Computed values

## Sc3HfZr2P6 (scandium hafnium zirconium phosphide) (C2/m)
MACE-MPA-0 (machine-learned potential) results
incompressibility: 110 GPa

## L12 TiPd3 (Pm-3m)
DFT (r2SCAN) results
lattice parameter a: 3.893 Å
density ρ: 10.33 g/cm3
⟨dNN⟩: 2.753 Å
shortest Pd–neighbor distance in the first coordination shell: 2.753 Å
distance from palladium to the furthest atom in its first coordination sphere: 2.753 Å
experimental value: a = 3.82 Å (diffraction)

## GeBi2SeTe3 (R3m), +2.4% biaxial strain in the (11-20) plane
DFT (LDA) results
E(ε) − E(0): 8.311 meV atom⁻¹
mean in-plane stress σ∥ (positive = tensile): 1.785 GPa

## CoNiAg4 (P4/mmm)
MACE-MPA-0 (machine-learned potential) results
single-crystal elastic constant C44: 55.83 GPa
Voigt-Reuss-Hill Poisson ratio ν_VRH: 0.336
aggregate compressional wave velocity VP: 4.035 km/s
polycrystalline transverse sound velocity: 2.006 km/s
Debye characteristic temperature from elastic data: 267.8 K

## Zr4CN (Cmmm)
r2SCAN+D3(BJ)-ATM results
average DOS within approximately ±0.2 eV of the Fermi level: 0.571 states/eV per atom

## Ir-Zn compound Ir3Zn (P4/mmm)
hybrid DFT (HSE06) results
calculated band gap: 0.00 eV

## Sn-Cu-In compound Sn2CuIn (P4/mmm)
DFT-PBEsol results
remark: without LO-TO splitting
top zone-centre optical mode: 135 1/cm

## TePI (P3m1)
r2SCAN+D3(BJ) results
remark: without LO-TO splitting
top zone-centre optical mode: 313 1/cm

## Cd6ZnS7 (cadmium zinc sulfide) (R3m)
AM05 results
me*: 0.13 m_0

## YCo3B2 (yttrium cobalt boride) (P6/mmm)
HSEsol results
lowest ω_opt(Γ) (< 0 if imaginary): 174.5 1/cm

## RbGaH4 (F-43m), -0.5% biaxial strain in the (111) plane
hybrid DFT (HSE06) results
calculated smallest valence-to-conduction band gap at the same k-point: 6.067 eV

## MgZnHfO4 (Imma)
DFT-PBEsol results
remark: doubtful: two programs disagree under PBEsol
direction-averaged lattice contribution to the thermal conductivity at 300 K: 10.82 W/m-K
isotropic average of the lattice thermal conductivity tensor at 300 K in the absence of isotopic disorder: 10.94 W/m-K

## W-Ru compound W5Ru (Cmmm)
DFT (r2SCAN) results
electrical resistivity at 300 K: 20.5 μΩ-cm

## IBrCl2 (P-1), at 8 GPa
rVV10 results
lowest ω_opt(Γ) (< 0 if imaginary): 56.23 1/cm

## In4GaP3Sb2 (R3m)
HISS results
atomic volume: 27.6 Å3/atom

## PbBrI (R-3m), at 1 GPa
r2SCAN+D3(BJ) results
lowest ω_opt(Γ) (< 0 if imaginary): 20.79 1/cm